Calculated properties

Within LAK, monoclinic Ga2S3 in Cc is found to have an a-axis length of 11.391 angstrom, a lattice parameter b of 6.516 angstrom, a cell parameter along the c axis of 7.153 angstrom and a beta of 121.25 degrees. Experimentally, it has a = 11.121, b = 6.409, c = 7.012 Å (powder, synchrotron X-ray diffraction, on the paper's own axes).

β-ruthenium tetraphosphide (structure relaxed at the r²SCAN level) was studied in an optimally tuned hybrid with spin-orbit coupling, where its calculated E_g (direct) equals 1.85 eV. Measurements on it find a band gap of 0.64 eV (h, triclinic, powder, 400 to 550 K, thermal gap, twice the resistivity activation energy, resistivity vs temperature).

iron(III) selenite in No. 176 was studied in PBE0, where its calculated E_g (direct) equals 4.46 eV.

Within r2SCAN+U, with HSE06's ε∞, pyrophanite (MnTiO3) in R-3 (remark: the highest polar mode's) is found to have a long-wavelength transverse optical (TO) phonon frequency of 678 cm⁻¹.